crystal & symmetry & system & method & remark & result & experiment \\
\hline
L12 NbZn3 & - & - & DFT-PBEsol & doubtful: it includes the strain energy of another functional's geometry & formation enthalpy -0.16 eV atom⁻¹ & - \\
monoclinic Li2O4S(0 0 1) & - & 7.9 Å thick layer & SevenNet-0 (machine-learned potential) & - & surface energy 0.25 J/m² & - \\
K2MgCl4 & I4/mmm & (100) surface, 4.9 Å film & DFT-PBEsol & - & ionization energy 6.50 eV & - \\
C2TaV(1 1 0) & P4/mmm & 4.3 Å thick layer & DFT-r2SCAN & - & E_vac − E_F 3.44 eV & - \\
Ge3Si3N8 & R-3m & Sb substituting for Si, 1 in 6 & DFT-PBE & doubtful: it includes the strain energy of another functional's geometry & substitution energy E_sub 6.95 eV & - \\
thortveitite-type In2O7Si2(1 1 0) & - & 5.2 Å thick layer & HSE06@PBE & - & ionization energy 8.66 eV & - \\
Be3Mn & Pm-3m & (111) surface, 7.4 Å film & DFT-PBEsol & - & E_vac − E_F 5.23 eV & - \\
2H β-GaSe & - & - & DFT (LDA) & - & theoretical band-gap energy 0.62 eV & band gap = 2.0 eV \\
hcp La(0001) & P63/mmc & 18.2 Å thick layer & r²SCAN+D3(BJ) & - & E_vac − E_F 3.21 eV & La (A3 (hexagonal), P63/mmc): work function = 3.3 eV (thermionic emission) \\
O2Ti & - & slab cut parallel to the (100) plane, ≈14-Å-thick layer & DFT-PBEsol & - & conduction band minimum below the vacuum level 5.45 eV & - \\
NbSe4V(0 0 1) & P21/c & 11.5 Å thick layer & DFT-HSE06 & - & magnetic moment 0.33 μB per atom & - \\
SnPt2S2Se4 & - & sheet & LAK & - & formation enthalpy -0.43 eV atom⁻¹ & - \\